How well do first-principles methods describe K3Os(SO2)(CN)4·H2O (P-1)?

Volume. Measurements give 15.71 Å³/atom (293 K, diffraction). Calculations give 15.17 Å³/atom with r2SCAN+rVV10.